First-principles data

Crystal & Symmetry & Case & measured & Functional & Remark & Result \\
\hline
Zr2Br5Cl3 & P1 & +1.2% biaxial strain in the (010) plane & - & PBE+D3(BJ) & - & a-axis length 6.445 angstrom; unit cell dimension b 6.491 angstrom; c 7.855 angstrom; mass per unit volume 3.639 g cm⁻³; mean nearest-neighbour distance 2.493 angstrom; smallest first-neighbour distance of chlorine 2.332 angstrom \\
MoS$_{8}$Ta$_{4}$ & P$\bar{3}$m1 & - & - & DFT (LDA) & - & computed band gap 0.00 eV \\
AsSbSeTe$_{2}$ & - & two-dimensional crystal & - & DFT (PBE) & - & computed band gap 0.68 eV \\
ordered W$_{0.5}$Mo$_{0.5}$O$_{2}$ & Pnc2 & cell parameters taken from WTiO$_{4}$ & - & RPBE & - & DOS within ~0.4 eV of E$_{F}$ 0.417 states/eV per atom \\
MoNb & Cmmm & - & - & DFT (LDA) & without LO-TO splitting & highest Γ-point phonon frequency 257 cm⁻¹ \\
CdInSeTe & P4/mmm & +4.5% [110] uniaxial strain, lateral dimensions fixed & - & DFT (PBEsol) & - & mean nearest-neighbour distance 2.917 angstrom; smallest first-neighbour distance of indium 2.917 angstrom; distance from In to its farthest first-shell neighbor 3.091 angstrom \\
tetradymite-type Sb$_{2}$SeTe$_{2}$ & - & +3% [11$\bar{2}$0] uniaxial strain, lateral dimensions fixed & unstrained Sb2SeTe2 (rhombohedral tetradymite-type, R-3m): highest zone-centre phonon = 168 cm⁻¹ (300 K, polarised micro-Raman) & DFT (LDA) & without LO-TO splitting & highest Γ-point phonon frequency 175 cm⁻¹ \\
PtSe$_{2}$Te$_{4}$W$_{2}$ & P3m1 & - & - & DFT (PBEsol) & - & computed band gap 0.00 eV \\